Simulation summary

| crystal | space group | case | theory | remark | result | experiment |
|---|---|---|---|---|---|---|
| ordered Cd0.25Hg0.25Zn0.5Te | Cm | - | DFT (LDA) | - | V/N 30 A^3/atom | - |
| Al5PBi2Sb2 | R3m | under biaxial strain of +0.8% in the (0001) plane | HISS | - | V/N 28 A^3/atom | - |
| CuAlF6 | R-3 | - | r2SCAN+D3(BJ)-ATM | - | V/N 11 A^3/atom | - |
| Ga3SeS2 | P-1 | - | r2SCAN+D3(BJ) | - | average nearest-neighbor distance around Se (CN = 3) 2.448 Å | - |
| Ag2InGaSe2Te2 | C2 | - | PET-MAD-S 1.6 (machine-learned potential) | - | wavenumber of the lowest-lying optical phonon at the Brillouin zone centre (negative if imaginary) 25.45 cm⁻¹ | - |
| Zr2MoPd | Fm-3m | - | DFT (LDA) | without LO-TO splitting | highest optical phonon frequency at Γ 204 cm⁻¹ | - |
| YLuNb2O8 | I-4 | - | DFT (PBEsol) | doubtful: the cell and its end members may not have kept one structure | alloy formation enthalpy from the I41/a parent compounds YNbO4 and LuNbO4 0.691 meV/atom | - |
| MgLa2TlN | P4/mmm | - | SevenNet-l3i5 (machine-learned potential) | - | V/N 24 A^3/atom | - |
| ordered In0.75Ga0.25P0.5Sb0.5 | R3m | under biaxial strain of +3.6% in the (0001) plane | DFT (r2SCAN) | - | electronic DOS in a window of about ±0.2 eV centered on the Fermi energy 0.032 states/eV per atom; E_strain 25.76 meV/atom; direction-averaged in-plane stress σip (positive for tension) 3.744 GPa | - |
| Pb3CdSe2Te2 | R-3m | - | hybrid DFT (HSE06) | - | calculated Eg 1.0 eV | - |
| MgIn4As4Se | R3m | - | DFT (r2SCAN) | - | calculated smallest direct gap 0.222 eV | - |
| ZrGeO4 | I41md | - | r2SCAN+rVV10 | - | hole effective mass mh* harmonically averaged over directions 1.738 m_0 | - |
| CdZnSeTe | P3m1 | - | Stillinger-Weber (force field) | - | V/N 28 A^3/atom | - |
| Hf3Se2 | I4/mmm | - | rVV10 | - | elastic stiffness constant C33 55.13 GPa; elastic stiffness constant C44 28.78 GPa; ν (Hill average) 0.217 | - |
| NaBHfO4 | I-4 | - | LDA+U | - | hole effective mass mh* harmonically averaged over directions 3.061 m_0 | - |
| ScAl5N6 | P3m1 | - | PET-OMAD-S (machine-learned potential) | - | elastic stiffness constant C44 74.21 GPa; ν (Hill average) 0.289; longitudinal wave velocity of the polycrystalline aggregate 9.550 km s⁻¹; transverse wave speed cT in a polycrystalline solid 5.200 km s⁻¹; Debye temperature (elastic) 775.3 K | - |
| CdHg2ZnS4 | I-42m | - | optB88-vdW | - | electron band mass 0.05 m_0 | - |
| KAlSbH | R3m | under biaxial strain of +2% in the (0001) plane, other dimensions fixed | vdW-DF3-opt1 | - | calculated Eg 1.7 eV | - |
| ordered In0.2Ga0.2Al0.6N | Imm2 | - | DFT (LDA) | - | calculated Eg 2.2 eV | - |
| NaInSnF6 | P312 | under biaxial strain of +0.5% in the (0001) plane | hybrid DFT (HSE06) | - | length of lattice vector a 5.878 Å; c-axis length 5.740 Å; ρ_calc 3.582 g/cm^3; mean nearest-neighbour distance 2.113 Å; smallest first-neighbour distance of sodium 2.343 Å; maximum first-shell bond length around sodium 2.343 Å | - |
| PbCdBr2I2 | C2/m | - | rVV10 | without LO-TO splitting | highest optical phonon frequency at Γ 129 cm⁻¹ | - |
| HfTaSnSe6 | P3m1 | - | r2SCAN+D3(BJ) | - | length of lattice vector a 3.691 Å; c-axis length 18.67 Å; ρ_calc 7.176 g/cm^3; mean nearest-neighbour distance 2.654 Å | - |
| Mn2AlGe | I4mm | - | hybrid DFT (HSE06) | - | electronic DOS in a window of about ±0.2 eV centered on the Fermi energy 0.242 states/eV per atom; average band velocity magnitude at EF 3.675 10⁵ m/s | - |
| SiO2 | P6322 | +2.25% [11-20]/[1-100] shear strain | r2SCAN+D4 | without LO-TO splitting | highest optical phonon frequency at Γ 1257 cm⁻¹ | unstrained SiO2 (P42/mnm): highest zone-centre phonon 966.2 cm⁻¹ (Raman) |
| ScSnTe | P4/nmm | under biaxial strain of -1% in the (001) plane | DFT (LDA) | - | electronic DOS in a window of about ±0.2 eV centered on the Fermi energy 0.471 states/eV per atom; E_strain 2.678 meV/atom; direction-averaged in-plane stress σip (positive for tension) -1.893 GPa | - |
| Bi2Rh | C2/m | - | DFT (PBEsol) | - | V/N 24 A^3/atom | Bi2Rh (P21/c): volume 24.14 Å³/atom (diffraction) |
| ordered CaZn1.5Cd0.5SeTe2 | C2 | - | PET-OMat-S (machine-learned potential) | - | V/N 33 A^3/atom | - |
| ordered Cs0.5Rb0.5Na2CuS2 | Cmmm | - | PET-OMat-S (machine-learned potential) | - | ΔEf -0.9 eV/atom | - |
| Bi2OSe2 | Cmc21 | - | DFT (LDA) | - | hole effective mass mh* harmonically averaged over directions 0.587 m_0 | - |
| LaNiO2 | P4/mmm | - | WC | doubtful | magnetization M 0.0 μB per atom | - |
| In3GaAl2As6 | Pmm2 | - | mBEEF | - | hole effective mass mh* harmonically averaged over directions 0.136 m_0 | - |
| ScCu2Ga3 | P6/mmm | - | DFT (LDA) | doubtful: it includes the strain energy of another functional's geometry | ΔEf -0.3 eV/atom | - |